Calculated properties

[r2SCAN] Heusler Co2GaHf: mean atomic volume = 13.6 Å³ per atom
[r2SCAN] FeCo4Ni4 in I4/mmm: mean atomic volume = 10.7 Å³ per atom
[r2SCAN] tetragonal Cu4Ga3Hg8IrS16 in I-4: mean atomic volume = 22.0 Å³ per atom
[r2SCAN] cubic O3Sc2 in Ia-3: mean atomic volume = 11.9 Å³ per atom [experiment: volume 11.92 Å³/atom (diffraction)]